First-principles data

PBEsol gives In2NP (P4/mmm) a cell parameter a of 3.619 Å, a c-axis lattice parameter of 5.096 Å, a density of 6.832 g/cm³ and a mean NN distance of 2.548 Å.
r2SCAN predicts that HfSnTe2Se2 (C2) (+0.75% uniaxial strain along [100]) has a cell parameter a of 8.938 Å, a unit-cell edge length b of 11.10 Å, a c-axis lattice parameter of 6.240 Å, a density of 5.320 g/cm³, a mean NN distance of 2.600 Å and a minimum distance from Hf to its nearest neighbors of 2.510 Å.
PBE gives Hf2ZrTiO8 (C2/m) a cell parameter a of 9.600 Å, a unit-cell edge length b of 6.356 Å, a c-axis lattice parameter of 4.825 Å, a density of 7.040 g/cm³, a mean NN distance of 2.029 Å and a lattice parameter β (conventional cell) of 90.04 °.
PBE gives VBGe2 (R3m) a cell parameter a of 3.464 Å, a c-axis lattice parameter of 20.14 Å, a density of 4.927 g/cm³ and a mean NN distance of 2.190 Å.
PBEsol gives cubic PbMoO3 a cell parameter a of 3.975 Å, a density of 9.286 g/cm³, a mean NN distance of 2.152 Å, a minimum distance from O to its nearest neighbors of 1.987 Å and a d_max from O to its first coordination shell of 1.987 Å. Measurements on it find a = 3.999 Å (neutron powder diffraction at room temperature).
PBE gives HfTaAlC (P-3m1) (+1.2% uniaxial strain along [0001]) a cell parameter a of 3.177 Å, a c-axis lattice parameter of 14.32 Å, a density of 10.57 g/cm³, a mean NN distance of 2.392 Å, a minimum distance from Al to its nearest neighbors of 2.905 Å and a d_max from Al to its first coordination shell of 3.177 Å.
PBEsol predicts that InGaAlSb3 (P3m1) has a cell parameter a of 4.426 Å, a c-axis lattice parameter of 10.87 Å, a density of 5.194 g/cm³, a mean NN distance of 2.681 Å, a minimum distance from Sb to its nearest neighbors of 2.657 Å and a d_max from Sb to its first coordination shell of 2.810 Å.
PBE predicts that Ni3In2S2 (R-3m) (-1.5% uniaxial strain along [0001]) has a cell parameter a of 5.455 Å, a c-axis lattice parameter of 13.44 Å, a density of 6.759 g/cm³, a mean NN distance of 2.327 Å, a minimum distance from S to its nearest neighbors of 2.165 Å and a d_max from S to its first coordination shell of 2.165 Å. In experiments on unstrained Ni3In2S2 (shandite, R-3m), a = 5.37, c = 13.53 Å (300 K, hexagonal setting, X-ray diffraction).
rev-vdW-DF2 predicts that ordered GeS0.5Se0.5 (Pmn21) has a cell parameter a of 3.787 Å, a unit-cell edge length b of 10.82 Å, a c-axis lattice parameter of 4.354 Å, a density of 4.772 g/cm³ and a mean NN distance of 2.514 Å.
PBE+D3(BJ) predicts that NbCl5 (I4/m) has a cell parameter a of 8.017 Å, a c-axis lattice parameter of 4.960 Å, a density of 2.814 g/cm³, a mean NN distance of 2.346 Å and a minimum distance from Nb to any other atom of 2.319 Å. Measurements on NbCl5 (monoclinic, C2/m) find a density of 2.84 g/cm³.
PBEsol predicts that ordered Al0.5Ga0.5As (P-4m2) (+0.8% biaxial strain in the (001) plane) has a cell parameter a of 4.047 Å, a c-axis lattice parameter of 16.84 Å, a density of 4.451 g/cm³, a mean NN distance of 2.462 Å, a minimum distance from Ga to its nearest neighbors of 2.460 Å and a d_max from Ga to its first coordination shell of 2.464 Å.
PBEsol predicts that ordered Hf0.5Zr0.5N (P4/mmm) (-1% biaxial strain in the (001) plane) has a cell parameter a of 3.167 Å, a c-axis lattice parameter of 4.539 Å, a density of 10.86 g/cm³, a mean NN distance of 2.239 Å, a minimum distance from Hf to its nearest neighbors of 2.239 Å and a d_max from Hf to its first coordination shell of 2.269 Å.
PBEsol predicts that C49 zirconium disilicide (+1% biaxial strain in the (001) plane) has a cell parameter a of 3.709 Å, a unit-cell edge length b of 14.71 Å, a c-axis lattice parameter of 3.638 Å, a density of 4.930 g/cm³, a mean NN distance of 2.571 Å and a minimum distance from Si to its nearest neighbors of 2.408 Å. In experiments on ZrSi2 (Cmcm), a = 3.706, b = 14.735, c = 3.672 Å (diffraction, on the paper's own axes). In experiments on unstrained ZrSi2 (orthorhombic, Cmcm), the density is 4880 kg/m³.
r2SCAN predicts that La2YAl3O9 (P4/mmm) has a cell parameter a of 3.753 Å, a c-axis lattice parameter of 11.26 Å, a density of 6.196 g/cm³ and a mean NN distance of 2.021 Å.
PBE predicts that ordered Ta0.5Nb0.5W (P2/m) (+3% uniaxial strain along [010]) has a cell parameter a of 2.776 Å, a unit-cell edge length b of 4.708 Å, a c-axis lattice parameter of 5.322 Å, a density of 15.56 g/cm³, a mean NN distance of 2.772 Å and a minimum distance from Ta to its nearest neighbors of 2.776 Å.
PBE+D3(BJ) predicts that hafnium ditelluride (P-3m1) (-1.2% uniaxial strain along [0001]) has a cell parameter a of 3.889 Å, a c-axis lattice parameter of 6.481 Å, a density of 8.483 g/cm³, a mean NN distance of 2.868 Å, a minimum distance from Hf to its nearest neighbors of 2.868 Å and a d_max from Hf to its first coordination shell of 2.868 Å. Experimentally, unstrained HfTe2 (octahedral, P-3m1) has a = 3.949, c = 6.651 Å (metal-rich sample).
PBEsol gives Au3Ag2Sn (C2/m) (+2.4% biaxial strain in the (001) plane) a cell parameter a of 9.210 Å, a unit-cell edge length b of 4.990 Å, a c-axis lattice parameter of 5.671 Å, a density of 13.96 g/cm³, a mean NN distance of 2.811 Å and a minimum distance from Au to its nearest neighbors of 2.802 Å.
PBEsol predicts that Ba2ZrPbO6 (P4/mmm) has a cell parameter a of 4.242 Å, a c-axis lattice parameter of 8.440 Å, a density of 7.316 g/cm³, a mean NN distance of 2.275 Å, a minimum distance from O to its nearest neighbors of 2.061 Å and a d_max from O to its first coordination shell of 2.159 Å.
PBE gives cubic zirconium nitride a cell parameter a of 4.596 Å, a density of 7.199 g/cm³ and a mean NN distance of 2.298 Å. In the lab, it shows a = 4.576 Å (cubic, powder) and a density of 7.3 g/cm³ (B1, X-ray).
PBEsol predicts that YInO2Se (P2/m) (at 10 GPa) has a cell parameter a of 4.389 Å, a unit-cell edge length b of 3.360 Å, a c-axis lattice parameter of 5.893 Å, a density of 6.289 g/cm³, a mean NN distance of 2.241 Å and a mean bond length between the Y site and its 2 nearest neighbours of 2.103 Å.
PBE gives Ca2MgZn3O6 (R3) (-3% biaxial strain in the (0001) plane) a cell parameter a of 5.831 Å, a c-axis lattice parameter of 16.50 Å, a density of 4.067 g/cm³, a mean NN distance of 2.009 Å, a minimum distance from Ca to its nearest neighbors of 2.164 Å and a d_max from Ca to its first coordination shell of 2.514 Å.
r2SCAN gives CuZnSe2 (R3m) (+1% biaxial strain in the (0001) plane) a cell parameter a of 3.954 Å, a c-axis lattice parameter of 19.21 Å, a density of 5.494 g/cm³, a mean NN distance of 2.406 Å, a minimum distance from Cu to its nearest neighbors of 2.388 Å and a d_max from Cu to its first coordination shell of 2.414 Å.
PBE predicts that ordered Ga0.6Al0.4As (R3m) has a cell parameter a of 4.059 Å, a c-axis lattice parameter of 49.67 Å, a density of 4.483 g/cm³ and a mean NN distance of 2.483 Å.
PBEsol predicts that Ba2ZrTiO6 (Fm-3m) has a cell parameter a of 8.146 Å, a density of 6.264 g/cm³, a mean NN distance of 2.170 Å, a minimum distance from O to its nearest neighbors of 1.978 Å and a d_max from O to its first coordination shell of 2.095 Å.
r2SCAN gives Mg2ZnO3 (C2/m) a cell parameter a of 15.50 Å, a unit-cell edge length b of 2.988 Å, a c-axis lattice parameter of 5.178 Å, a density of 4.761 g/cm³ and a mean NN distance of 2.101 Å.
PBEsol predicts that a freestanding sheet of Sb2STe2 has a cell parameter a of 4.114 Å, a mean NN distance of 2.885 Å and a thickness d from the bottommost to the topmost atom of 7.097 Å.
LDA predicts that MnSe (Fm-3m) has a cell parameter a of 5.117 Å, a density of 6.638 g/cm³ and a mean NN distance of 2.559 Å. Experimentally, MnSe (cubic, Fm-3m) has a density of 5.59 g/cm³ (288 K).
PBEsol predicts that Hg3AsSe4I (P63mc) (at 1.5 GPa) has a cell parameter a of 7.699 Å, a c-axis lattice parameter of 9.423 Å, a density of 7.687 g/cm³, a mean NN distance of 2.572 Å, a minimum distance from Se to its nearest neighbors of 2.426 Å and a d_max from Se to its first coordination shell of 2.647 Å. In the lab, Hg3AsSe4I (P63mc) at ambient pressure shows a = 7.705, c = 10.001 Å (single crystal, 293 K, single-crystal X-ray diffraction).
PBEsol predicts that CuInO2 (P4mm) (at 9 GPa) has a cell parameter a of 3.884 Å, a density of 7.917 g/cm³, a mean NN distance of 2.063 Å, a minimum distance from Cu to its nearest neighbors of 1.942 Å and a d_max from Cu to its first coordination shell of 1.942 Å.
PBE gives LiOsCa2O6 (Fm-3m) (at 6 GPa) a cell parameter a of 7.586 Å, a density of 5.680 g/cm³, a mean NN distance of 2.037 Å, a minimum distance from Ca to its nearest neighbors of 2.682 Å, a d_max from Ca to its first coordination shell of 2.682 Å and a ΔV/V_0 of -5.044 %.
PBE predicts that In2Al5BN8 (P3m1) (at 4.5 GPa) has a cell parameter a of 3.150 Å, a c-axis lattice parameter of 20.62 Å, a density of 4.570 g/cm³, a mean NN distance of 1.850 Å, a minimum distance from N to its nearest neighbors of 1.491 Å and a d_max from N to its first coordination shell of 2.068 Å.
PBEsol predicts that Ru2PtPdSi8 (R3m) (at 6 GPa) has a cell parameter a of 3.841 Å, a c-axis lattice parameter of 41.67 Å, a density of 6.816 g/cm³, a mean NN distance of 2.402 Å and a mean bond length between the Pt site and its 8 nearest neighbours of 2.468 Å.